Calculated properties

We ran PBE on Sr2HfPbO6 [P4/mmm] and found that its a is 4.213 Å, its unit cell dimension c is 8.402 Å, its mass per unit volume is 7.316 g cm⁻³ and its nearest-neighbor distance averaged over all atoms is 2.261 Å.
When marcasite-type RuAs2 [Pnnm] (ε_biax = +2% in the (001) plane) is calculated with PBE, the a is 5.595 Å, the lattice constant b is 6.366 Å, the unit cell dimension c is 2.981 Å, the mass per unit volume is 7.849 g cm⁻³, the nearest-neighbor distance averaged over all atoms is 2.513 Å and the smallest first-neighbour distance of ruthenium is 2.513 Å. Measurements on RuAs2 (Pnnm) find a = 5.428, b = 6.183, c = 2.969 Å (diffraction, on the paper's own axes). Measurements on unstrained RuAs2 (loellingite, Pnnm) find a density of 8.364 g/cm³ (298 K).
We ran PBEsol on a sheet of NiO2 and found that its a is 2.784 Å, its nearest-neighbor distance averaged over all atoms is 1.860 Å, its z_max − z_min of the atomic positions is 1.873 Å, its smallest first-neighbour distance of nickel is 1.860 Å and its first-shell Ni bond distance (max.) is 1.860 Å.
We ran PBEsol on rock-salt KCl and found that its a is 6.249 Å, its mass per unit volume is 2.030 g cm⁻³ and its nearest-neighbor distance averaged over all atoms is 3.124 Å. As measured, KCl (Fm-3m) has a = 6.293 Å (fcc, 298 K) and a density of 2 g/cm³ (sylvite).